With PBEsol, we obtain for Ni5CuCo6 in Immm a formation energy of 0.0 eV/atom.
Calculations on fluorite-type stannic oxide in Fm-3m with rSCAN yield a computed smallest direct gap of 2.305 eV. As measured, SnO2 (tetragonal, P42/mnm) has a band gap of 3.6 eV.
Calculations on Cu2MnSc in P4/mmm with LDA yield a volume of 13 Å³/atom.
With HSE06, we obtain for Rb2GeBr2I2 in I4/mmm a computed smallest direct gap of 1.754 eV and a hole mass (harmonic mean over directions) of 0.199 m_e.
Calculations on magnesium aluminum oxide in R3m (-2.4% axial strain in the [11-20] direction) with PBEsol yield an energy relative to the unstrained cell of 4.797 meV/atom and a uniaxial stress, positive in tension of -6.814 GPa.
Calculations on NbTaTi10 in C2/m (+3.6% biaxial strain parallel to (001), zero out-of-plane strain) with PBEsol yield a computed band gap of 0.0 eV.
With PBEsol, we obtain for CoRuSi in P4/nmm a lattice constant a of 3.509 Å, a lattice constant c of 5.806 Å, a density of 8.740 g/cm³, a mean distance to the nearest neighbour of 2.312 Å, a shortest distance from Co to its first shell of neighbours of 2.297 Å and a longest distance from Co to its first shell of neighbours of 2.647 Å.
Calculations on CuAu-ordered CuInS2 in P-4m2 with MS2 yield a volume of 21 Å³/atom. Experiment gives CuInS2 (I-42d) a volume of 21.20 Å³/atom (diffraction).
Calculations on TcCaF6 in P312 with GAM (remark: doubtful: the average over energy may be far from the value at the Fermi level itself, and can even change the other way) yield a density of states within about 0.2 eV of the Fermi level of 2.026 states/eV per atom.
With r²SCAN, we obtain for AlIn3P3As in P3m1 (-2.25% biaxial strain parallel to (0001), zero out-of-plane strain) a hole mass (harmonic mean over directions) of 0.237 m_e, an energy relative to the unstrained cell of 14.15 meV/atom and a mean in-plane stress, positive in tension of -4.191 GPa.
Calculations on Sn2AgSe3 in C2/m (C2/m atomic arrangement) with SCAN+rVV10 (remark: doubtful: it includes the strain energy of another functional's geometry) yield an energy relative to the Immm order of 5.061 meV/atom.
With PBEsol+D3, we obtain for BiNa2Cs in Fm-3m a Poisson's ratio (Hill average) of 0.249, a longitudinal speed of sound in a polycrystal of 2.525 km/s, a transverse speed of sound in a polycrystal of 1.461 km/s and an elastic Debye temperature of 151.0 K.
With PBEsol, we obtain for Sn2Au2Co in P3m1 a volume of 19 Å³/atom.
With vdW-DF2, we obtain for FeLuSr2O6 in Fm-3m a volume of 14 Å³/atom.
With GFN1-xTB (tight binding), we obtain for laitakarite (Bi4Se3) in R-3m ((10-10) biaxial strain, ε = +1%) a volume of 28 Å³/atom. In the lab, unstrained Bi4Se3 (R-3m) shows a volume of 30.08 Å³/atom (diffraction).
With HSE06, we obtain for Sn2Ir in Fm-3m a density of states within about 0.2 eV of the Fermi level of 0.363 states/eV per atom and a mean Fermi velocity of 8.896 10⁵ m/s.
Calculations on Ni7Co in Fm-3m ((001) biaxial strain, ε = -0.5%) with MVS yield a computed band gap of 0.0 eV.
Calculations on C3H10Cl2N2O4 in P-1 with rVV10 yield a volume of 10 Å³/atom. In experiments on it, the volume is 9.76 Å³/atom (100 K, diffraction).
Calculations on Ge2Bi2Te5 in Cm (+1.6% biaxial strain in the (100) plane) with evGW0@PBEsol yield a computed smallest direct gap of 0.587 eV.
Calculations on Ga5InP2As4 in Pm ((001) biaxial strain, ε = +2.4%) with r²SCAN yield a volume of 24 Å³/atom.
With MACE-MPA-0 (machine-learned potential), we obtain for Sc2Hf5ZrN8 in I4/mmm (-3% biaxial strain in the (110) plane) a volume of 11 Å³/atom.
Calculations on Hg3PbS4 in P-43m with HSE06 yield a computed smallest direct gap of 2.010 eV, a hole mass (harmonic mean over directions) of 1.311 m_e, a shear modulus (Hill average) of 7.50 GPa, a Young's modulus (Hill average) of 21.47 GPa, an elastic constant C11 of 62.16 GPa and an elastic constant C12 of 47.06 GPa.
With mBEEF, we obtain for Pt3Te2 in R32 ((11-20) biaxial strain, ε = +1.5%) a density of states within about 0.2 eV of the Fermi level of 0.321 states/eV per atom.
Calculations on BaLa2Ir in R-3m with PBEsol (remark: doubtful) yield a mean Fermi velocity of 2.967 10⁵ m/s.